DFT results

VMnAlB2 (space group Amm2); DFT (PBE) (remark: doubtful: it includes the strain energy of another functional's geometry); energy of formation: -0.53 eV/atom
Zr3ScN (space group Cmcm); DFT (PBEsol); energy of formation: -0.82 eV/atom
GaAlPSb (space group Pm); PET-OMat-S (machine-learned potential); energy of formation: -0.25 eV/atom
PdPtSe2S2 (space group Pc); rev-vdW-DF2; energy of formation: -0.30 eV/atom
Al9NbTa2 (space group C2/m); SevenNet-0 (machine-learned potential); energy of formation: -0.35 eV/atom
Ni2B (dinickel boride) (space group I4/mcm); DFT (PBEsol) (remark: doubtful: it includes the strain energy of another functional's geometry); energy of formation: -0.34 eV/atom; vs measured: formation enthalpy = -63.8 kJ/mol, or -0.22 eV/atom (tetragonal, 298 K)
IrTiSi2 (space group Pmc2_1); r²SCAN+rVV10 (remark: doubtful: it includes the strain energy of another functional's geometry); energy of formation: -0.56 eV/atom
Al2In5P6As (space group Imm2); r2SCAN meta-GGA; energy of formation: -0.46 eV/atom
Mo2W2NbTa (space group Amm2); SevenNet-0 (machine-learned potential); energy of formation: -0.18 eV/atom
ordered SnS1.5Se0.5 (space group Cm), two-dimensional (2D) nanosheet, 1-layer; MACE-MPA-0+D3(BJ) (machine-learned potential); energy of formation: -0.42 eV/atom
Hf3S3Te2Se (space group P31m); DFT (PBE) (remark: doubtful: it includes the strain energy of another functional's geometry); energy of formation: -1.26 eV/atom
ordered Sc0.75In0.25N (space group R-3m); optB88-vdW (remark: doubtful: it includes the strain energy of another functional's geometry); energy of formation: -1.59 eV/atom
SnSiO4 (space group C2221); DFT (PBE) (remark: doubtful: it includes the strain energy of another functional's geometry); energy of formation: -1.99 eV/atom
As2S3 (space group Pnma); DFT-LDA (remark: doubtful: it includes the strain energy of another functional's geometry); energy of formation: -0.23 eV/atom; vs measured: As2S3 (amorphous): formation enthalpy = -66.9 kJ/mol (298.15 K)
Sn3ZrSr4O12 (space group P4/m); DFT (PBEsol) (remark: doubtful: it includes the strain energy of another functional's geometry); energy of formation: -2.65 eV/atom
BaSrTi2O6 (BST50) (space group I4mm); DFT (PBE); energy of formation: -3.12 eV/atom
Pt2GeSi (space group Pmc21); DFT (PBE); energy of formation: -0.55 eV/atom
Al4GaInAs6 (space group C222); DFT (PBEsol); energy of formation: -0.37 eV/atom
CSi5 (space group C2/m); DFT (PBE); energy of formation: 0.41 eV/atom
SnGeCSi5 (space group Cm); MACE-MPA-0 (machine-learned potential) (remark: doubtful: it relaxed to a cell whose proportions differ from the given one's by over 8%); energy of formation: 0.25 eV/atom
CdK4P2 (space group R-3m); r2SCAN meta-GGA; energy of formation: -0.47 eV/atom
Eu4ClF7 (space group P-43m); SevenNet-l3i5 (machine-learned potential); energy of formation: -3.60 eV/atom
MoWC (space group R3m); PET-OMat-S (machine-learned potential); energy of formation: -0.05 eV/atom
NaGeN (space group P6_3mc); PET-OMat-S (machine-learned potential); energy of formation: -0.18 eV/atom
ZrHfBr7Cl (space group P1); PET-MAD-S 1.6+D3(BJ) (machine-learned potential); energy of formation: -1.86 eV/atom
ScYO3 (space group Cm); MACE-MPA-0 (machine-learned potential); energy of formation: -3.58 eV/atom
VTaN2 (space group P31m); AM05 (remark: doubtful: it includes the strain energy of another functional's geometry); energy of formation: -1.16 eV/atom
SrSi2 (strontium disilicide) (space group P4_132); AM05 (remark: doubtful: it includes the strain energy of another functional's geometry); energy of formation: -0.45 eV/atom; vs measured: SrSi2 (I41/amd): formation enthalpy = -120.9 kJ/mol (298 K, Knudsen effusion mass spectrometry and weight loss)
Al2NP (space group R3m); MACE-MPA-0 (machine-learned potential); energy of formation: -0.78 eV/atom
ZrMoS4 (space group Pmma); DFT-LDA (remark: doubtful: it includes the strain energy of another functional's geometry); energy of formation: -1.27 eV/atom
La2PI2 (space group P-3m1), two-dimensional (2D) nanosheet, 1-layer; PBE+D3(BJ); energy of formation: -1.74 eV/atom
Mo2ZrS6 (space group Cm), two-dimensional (2D) nanosheet, 1-layer; PET-MAD-S 1.6 (machine-learned potential) (remark: doubtful: it includes the strain energy of another functional's geometry); energy of formation: -1.14 eV/atom